Computed values

Compound	Space group	System	Method	Remark	Result	lab value
Na3Ca2Cl7	I4/mmm	-	PBEsol	-	D_calc 1.928 g/cm^3; avg. NN distance rNN 2.703 angstrom; cell parameter a 5.283 angstrom; c 24.52 angstrom; average distance from the Na site to the atoms in its nearest-neighbour shell 3.532 angstrom	-
LuGaPAs	Pmm2	ε_biax = +0.8% in the (010) plane	PBEsol	-	volume per atom 25.7 Å^3/atom	-
Se	P3121	-	PBE+D4	-	polycrystalline shear modulus in the Voigt-Reuss-Hill approximation 21.23 GPa; isotropic Young's modulus in the Voigt–Reuss–Hill (VRH) scheme 51.47 GPa; C11 40.41 GPa; C12 10.20 GPa; C13 26.82 GPa	shear modulus 9 GPa, Young's modulus 24 GPa, C11 18.7 GPa (hexagonal, single crystal, 300 K), C12 7.1 GPa (hexagonal, single crystal, 300 K), C13 25.2 GPa (trigonal, single crystal, 298 K)
Rb2HI	P4/mmm	under 1 GPa pressure	PBEsol	-	hole effective mass mh* harmonically averaged over directions 0.785 mₑ	-
CuGaW2O8	P2	uniaxial strain ε = -2% along [100]	PBE	doubtful	hole effective mass mh* harmonically averaged over directions 3.035 mₑ	-
BeZn3Te4	Cm	-	PBE	-	minimum distance from Zn to its nearest neighbors 2.647 angstrom; longest Zn–neighbour distance in the first coordination sphere 2.682 angstrom	-
Mo2S3Se	P3m1	-	LDA	-	volume per atom 17.2 Å^3/atom	-
Ga3YN4	P-43m	-	PBEsol	-	D_calc 5.717 g/cm^3; avg. NN distance rNN 2.008 angstrom; cell parameter a 4.685 angstrom; average Y-site bond length (4 nearest neighbors) 2.179 angstrom	-
MgZn4O5	Imm2	uniaxial strain ε = +2.4% along [010]	rigid-ion Morse (force field)	-	energy difference ΔE with respect to the unstrained lattice 1.829 meV atom⁻¹; uniaxial stress (+ tensile, − compressive) 1.998 GPa	-
6H-SiC	P63mc	+3% uniaxial strain along [0001]	non-SCC DFTB (tight binding)	-	volume per atom 10.8 Å^3/atom	unstrained SiC (6-layer polytype, P63mc): volume 10.36 Å³/atom (diffraction)
ZrSn2S4Se2	P3m1	-	HSE06	-	computed bandgap energy 1.21 eV	-
Ruddlesden-Popper strontium orthotitanate	I4/mmm	ε_biax = -1.5% in the (100) plane	r²SCAN	without LO-TO splitting	top zone-centre optical mode 592 cm-1	unstrained Sr2TiO4 (I4/mmm): highest zone-centre phonon 578 cm⁻¹ (powder, Raman)
Cs	Im-3m	-	PBEsol	-	D_calc 2.032 g/cm^3; avg. NN distance rNN 5.206 angstrom; cell parameter a 6.012 angstrom; average Cs-site bond length (8 nearest neighbors) 5.206 angstrom	density 1.9 g/cm³, a = 6.05 Å (50 K)
V4GaS8	F-43m	-	PBEsol	-	cell parameter a 9.583 angstrom; D_calc 3.999 g/cm^3; avg. NN distance rNN 2.289 angstrom; minimum distance from V to its nearest neighbors 2.290 angstrom; longest V–neighbour distance in the first coordination sphere 2.495 angstrom	a = 9.665 Å (295 K, synchrotron powder X-ray diffraction)
InGa4P3As2	R3m	-	LDA	-	formation enthalpy -0.32 eV atom⁻¹	-
Ti2CN	R-3m	-	LDA (VWN)	-	average DOS within approximately ±0.2 eV of the Fermi level 0.326 states/eV per atom; average vF 6.076 10⁵ m/s	-
RhCo4Ni	P3m1	under 4 GPa pressure	PBE	-	computed bandgap energy 0.00 eV	-
Ta3NbC4	R-3m	(0001)-plane biaxial strain: +3%, cell clamped out of plane	LDA	-	average DOS within approximately ±0.2 eV of the Fermi level 0.362 states/eV per atom; average in-plane stress (σxx + σyy)/2 (tensile > 0) 21.44 GPa	-
scheelite-type lead tungstate	I41/a	under 6 GPa pressure	mBJ	-	hole effective mass mh* harmonically averaged over directions 1.341 mₑ	-
CsSn4As3	P4/mmm	-	LDA	-	formation enthalpy -0.06 eV atom⁻¹	-
TaWS2Se2	P3m1	ε_biax = +1.5% in the (0001) plane	PBEsol	-	average DOS within approximately ±0.4 eV of the Fermi level 0.340 states/eV per atom	-
YGa2AlP4	Pm	-	PBEsol	-	conduction-band effective mass 0.12 mₑ	-
GeZrO3	Pm-3m	-	SevenNet-0 (machine-learned potential)	-	volume per atom 14.2 Å^3/atom	-
Li2ZrF6	P-31m	-	PBEsol	-	computed bandgap energy 6.68 eV	-